DFT results

Ga2Se2Te in I41md (-2% uniaxial strain along [001]) was studied in HSEsol, where its V/N equals 27.7 Å^3/atom. Measurements on unstrained Ga2Se2Te (I41md) find a volume of 28.26 Å³/atom (diffraction).

Within DFT (PBEsol), zinc-blende MgTe is found to have a V/N of 33.4 Å^3/atom. Measurements on MgTe (P63mc) find a volume of 32.42 Å³/atom (diffraction).

Within DFT (r2SCAN), ordered SrSe₀.₂₅Te₀.₇₅ in Cmmm is found to have a V/N of 36.0 Å^3/atom.

Ba2AgAuSb2 in Pc (+1% uniaxial strain along [100]) was studied in DFT (PBEsol), where its V/N equals 30.5 Å^3/atom.